Calculations on HfMo2N3 [#164] with DFT-PBEsol yield a V/N of 10.4 Å³/atom.
With PET-OMAD-S+D3(BJ) (machine-learned potential), we obtain for As2O3 [Pccn] a V/N of 14.2 Å³/atom. In the lab, As2O3 (P21/c) shows a volume of 15.74 Å³/atom (diffraction).
With PET-OMat-S (machine-learned potential), we obtain for SiO2 [C2221] a V/N of 15.6 Å³/atom. In experiments on it, the volume is 15.08 Å³/atom (diffraction).
Calculations on CuInO2 [#156] (biaxially strained by -0.75% in the (0001) plane) with DFT (LDA) yield a V/N of 13.2 Å³/atom. As measured, unstrained CuInO2 (R-3m) has a volume of 13.60 Å³/atom (diffraction).
Calculations on Cs3As5O9 [P31m] with DFT-PBE yield a V/N of 24.2 Å³/atom. Measurements on it find a volume of 21.95 Å³/atom (diffraction).
Calculations on B2 YZn [Pm-3m] with PET-MAD-S 1.6 (machine-learned potential) yield a V/N of 22.7 Å³/atom. As measured, it has a volume of 22.56 Å³/atom (diffraction).
With PBEsol+D3, we obtain for 3R-InSe (3 GPa) a V/N of 25.8 Å³/atom.
With Stillinger-Weber (force field), we obtain for ordered Cd0.5Hg0.5Se [#160] a V/N of 27.9 Å³/atom.
With DFT-PBEsol, we obtain for KCoF3 [#123] (6 GPa) a V/N of 12.3 Å³/atom. Experimentally, KCoF3 (Pm-3m) at ambient pressure has a volume of 13.49 Å³/atom (diffraction).
With DFT-PBE, we obtain for PbCdS2 [#8] (uniaxial strain ∥ [001]: -0.75%) a V/N of 23.7 Å³/atom.
Calculations on Fe3Co10Pd [#156] with DFT-PBEsol yield a V/N of 10.9 Å³/atom.
Calculations on Cu [#225] (12 GPa) with DFT (LDA) yield a V/N of 10.4 Å³/atom. In the lab, Cu (Fm-3m) at ambient pressure shows a volume of 11.49 Å³/atom (180 K, diffraction).
With PET-OMAD-S (machine-learned potential), we obtain for Zr2NbN3 [#164] (biaxially strained by +1.2% in the (11-20) plane) a V/N of 11.5 Å³/atom.
With PET-OMAD-S (machine-learned potential), we obtain for Sn2MgIn [Fm-3m] a V/N of 24.8 Å³/atom.
Calculations on MoTeO4 [#65] with PET-OMat-S (machine-learned potential) yield a V/N of 13.3 Å³/atom.
Calculations on TiCo2Bi [#225] with DFT-r2SCAN (remark: doubtful) yield a V/N of 15.1 Å³/atom.